At the r2SCAN+rVV10 level, monoclinic ruthenium(VIII) oxide in C2/c, no. 15 (at a pressure of 4 GPa) shows a volume of 12.4 Å³/atom.

At the vdW-DF-cx level, trigonal BeCdSSe in P3m1, no. 156 shows a volume of 20.6 Å³/atom.

According to SevenNet-0 (machine-learned potential), rhombohedral TaTiC in R3m, no. 160 has a volume of 13.5 Å³/atom.

At the MACE-MPA-0+D3(BJ) (machine-learned potential) level, GeHf2O6 in C222 shows a volume of 21.9 Å³/atom.

According to PET-OMat-S (machine-learned potential), Zr3Ti2N5 in I4/mmm has a volume of 11.3 Å³/atom.

According to SevenNet-l3i5 (machine-learned potential), rhombohedral VFeO3 in R3c, no. 161 (under biaxial strain of +3% in the (0001) plane) has a volume of 10.7 Å³/atom.

At the PBE level, tetragonal GaIn2As3 in I-4m2, no. 119 shows a volume of 27.5 Å³/atom.

At the PBE level, tetragonal GaMnCu2Se4 in I-4, no. 82 (under biaxial strain of +1.6% in the (001) plane) shows a volume of 22.8 Å³/atom.

At the vdW-DF-cx level, PtWSe4 in P2/m shows a volume of 21.6 Å³/atom.

At the MACE-MPA-0 (machine-learned potential) level, zinc telluride (under biaxial strain of +0.75% in the (001) plane) shows a volume of 30.0 Å³/atom. In the lab, unstrained ZnTe (F-43m) shows a volume of 28.22 Å³/atom (diffraction).

According to PBE+U, triclinic W2MnCsO8 in P-1, no. 2 has a volume of 20.3 Å³/atom.

According to rev-vdW-DF2, SnSb2Te4 in R-3m (-0.8% biaxial strain in the (0001) plane) has a volume of 32.4 Å³/atom. When unstrained SnSb2Te4 (R-3m) is measured, the volume is 31.94 Å³/atom (diffraction).

According to PBE, orthorhombic Ni3Fe2Mn in Pmma, no. 51 (uniaxially strained by -1.5% along [001]) has a volume of 11.6 Å³/atom.

According to SevenNet-l3i5 (machine-learned potential), orthorhombic CuCaOTe in Pmmm, no. 47 has a volume of 22.5 Å³/atom.

According to PBE, tetragonal ZnCdTe2 in P-4m2, no. 115 has a volume of 32.8 Å³/atom.

At the LAK level, tetragonal HZO in P-4m2, no. 115 shows a volume of 11.5 Å³/atom.